Compound, Symmetry, Case, observed, Method, Volume [A^3/atom]
As, Cmce, external pressure of 2 GPa, As (Cmce) at ambient pressure: volume = 22.43 Å³/atom (diffraction), PBE+D3(BJ), 20.6
LuFe4C4, P42/n, -, -, DFT (PBE), 9.5